PBE predicts that ordered Ta<sub>0.5</sub>Nb<sub>0.5</sub>C (P-6m2) has a lattice constant a of 3.144 Å, a lattice constant c of 10.73 Å, a density of 10.78 g/cm³, a mean distance to the nearest neighbour of 2.226 Å, a shortest distance from Ta to its first shell of neighbours of 2.192 Å and a longest distance from Ta to its first shell of neighbours of 2.318 Å.
LDA gives B2 N1 P1 (P3m1) (biaxially strained by +2% in the (11-20) plane, cell otherwise fixed) (remark: without LO-TO splitting) a highest zone-center phonon of 936 cm-1.
WC gives O5 Rb1 Ta2 (Cmmm) (remark: doubtful: it includes the strain energy of another functional's geometry) a formation energy of -2.76 eV/atom.
r2SCAN predicts that C1 Co1 O3 (R-3c) (+3% uniaxial deformation along [0001], cell otherwise fixed) has a computed smallest direct gap of 1.765 eV.
r2SCAN predicts that NiCu3 (Pmmm) (-3.6% biaxial strain in the (001) plane) has a density of states within about 0.2 eV of the Fermi level of 0.467 states/eV per atom and a mean Fermi velocity of 5.446 10⁵ m/s.
MACE-MPA-0 (machine-learned potential) gives Ba2 Nb1 O6 Sb1 (Pmm2) (remark: doubtful: it includes the strain energy of another functional's geometry) a formation energy of -2.54 eV/atom.
PBEsol predicts that ordered Y<sub>3</sub>Al<sub>0.5</sub>Ga<sub>0.5</sub>C (Fm-3m) has a formation energy of -0.49 eV/atom.
SevenNet-l3i5+D3(BJ) (machine-learned potential) gives In1 O6 Sc3 (R3) (remark: without LO-TO splitting) a highest zone-center phonon of 620 cm-1.
PBE+D3(BJ) gives Sn (Fm-3m) a density of states within about 0.2 eV of the Fermi level of 0.530 states/eV per atom, a mean Fermi velocity of 15.07 10⁵ m/s, a shear modulus (Hill average) of 6.85 GPa, a Young's modulus (Hill average) of 19.66 GPa, an elastic constant C11 of 52.40 GPa and an elastic constant C12 of 50.46 GPa. Experiment gives Sn (I41/amd) a shear modulus of 20 GPa and a Young's modulus of 50 GPa (293 K, annealed).
PBE predicts that a 2D slab of Mo1 Se4 Ta1 (ΔL/L<sub>0</sub> = +3% along the in-plane direction orthogonal to a shortest lattice vector, other dimensions clamped) has a work function of 5.44 eV.
MACE-MPA-0 (machine-learned potential) predicts that Ba2 Nb1 O6 Ti1 (P4/mmm) has a lowest optical phonon at the zone centre (negative if imaginary) of -98.54 cm⁻¹.
vdW-DF-cx gives HfSi3C3Sn (R3m) a formation energy of 0.02 eV/atom.
PBEsol+D3 gives trigonal Te (P3121) (-0.75% biaxial strain in the (0001) plane) a volume of 31.4 Å³/atom. Experimentally, unstrained Te (P3121) has a volume of 33.99 Å³/atom (diffraction).
PBEsol predicts that Ag2 Cu3 Ni1 Sn2 (Amm2) ((001) plane strained biaxially by -1%) (remark: doubtful) has an energy relative to the unstrained cell of 1.484 meV/atom.
PBEsol predicts that As1 O1 Zr2 (R-3m) (under 7.5 GPa) has a mean Fermi velocity of 4.620 10⁵ m/s.
PBEsol predicts that enargite-type Cu<sub>3</sub>PS<sub>4</sub> (+4.5% shear, axes [100] and [001]) (remark: doubtful) has a static dielectric constant of 11.5.
PBEsol gives CsCl-type NaBr (Pm-3m) a mean electronic relative permittivity of 3.241, a long-wavelength refractive index (mean over directions) of 1.800 and a birefringence (extraordinary less ordinary index) of 0.000. In the lab, NaBr (Fm-3m) shows an electronic permittivity of 2.6 and a refractive index of 1.6412 (at 589.3 nm).
LDA predicts that Al1 In2 P3 (I-4m2) has an elastic Debye temperature of 350.2 K.
rev-vdW-DF2 gives Ag2 Au3 Pd4 Sn3 (P-3m1) ((11-20) plane strained biaxially by -1.2%) a computed band gap of 0.00 eV.
PBE predicts that NaZnP (P4/nmm) (remark: doubtful: it includes the strain energy of another functional's geometry) has a formation energy of -0.42 eV/atom.
PBEsol gives Hf1 Nb1 Se4 (P-4m2) a density of 7.430 g/cm³, a mean distance to the nearest neighbour of 2.628 Å, a lattice constant a of 4.499 Å, a lattice constant c of 6.486 Å and a mean distance from the Se site to its first shell of neighbours of 2.975 Å.
LDA gives F1 Tl1 (Pm-3m) a computed band gap of 0.61 eV.
PET-MAD-S 1.6+D3(BJ) (machine-learned potential) gives O6 Si2 Ti1 (C222) ((100) plane strained biaxially by +2.4%) a volume of 15.8 Å³/atom.
r2SCAN predicts that Pb2Cd2SnS5 (R3m) has an electron effective mass of 0.22 m_e.
PBE+D3(BJ) gives WNbS2Se2 (P3m1) a density of states within about 0.2 eV of the Fermi level of 0.465 states/eV per atom, a shear modulus (Hill average) of 33.28 GPa, a Young's modulus (Hill average) of 83.79 GPa, an elastic constant C11 of 190.5 GPa, an elastic constant C12 of 49.33 GPa and an elastic constant C13 of 11.54 GPa.
PBE predicts that CoP3 (Im-3) (+1.5% biaxial strain in the (111) plane) has a lattice constant a of 7.779 Å, a density of 4.287 g/cm³, a mean distance to the nearest neighbour of 2.233 Å, a shortest distance from Co to its first shell of neighbours of 2.225 Å, a longest distance from Co to its first shell of neighbours of 2.249 Å and a strain normal to the (111) plane of -0.712 %. In the lab, unstrained CoP3 (Im-3) shows a = 7.707 Å. In the lab, unstrained CoP3 (skutterudite, Im-3) shows a density of 4.41 g/cm³ (298 K, X-ray density).
GFN1-xTB (tight binding) predicts that Mo1 Nb1 S3 Se1 (P3m1) (remark: doubtful: it relaxed to a cell whose proportions differ from the given one's by over 8%) has a density of states within about 0.2 eV of the Fermi level of 0.754 states/eV per atom, an elastic constant C11 of 117.9 GPa, an elastic constant C12 of 38.42 GPa, an elastic constant C13 of 12.28 GPa, an elastic constant C33 of 99.85 GPa and an elastic constant C44 of -1.92 GPa.
WC predicts that ordered Hf<sub>0.25</sub>Ti<sub>0.75</sub>Si<sub>0.5</sub>Ge<sub>0.5</sub> (Pmm2) has a density of states within about 0.2 eV of the Fermi level of 0.539 states/eV per atom.
MACE-MPA-0+D3(BJ) (machine-learned potential) gives Ge1 O6 Si2 (C222) ((001) plane strained biaxially by +1.5%) a volume of 14.8 Å³/atom.
r2SCAN gives ordered SrTi<sub>0.5</sub>Zr<sub>0.5</sub>O<sub>3</sub> (P4/mmm) an electron effective mass of 0.65 m_e.
HSEsol+SOC gives B1 C2 Ta1 (R3m) a computed band gap of 0.42 eV.
PBE predicts that Al3B5N8 (C2) (remark: doubtful) has a hole mass (harmonic mean over directions) of 1.472 m_e.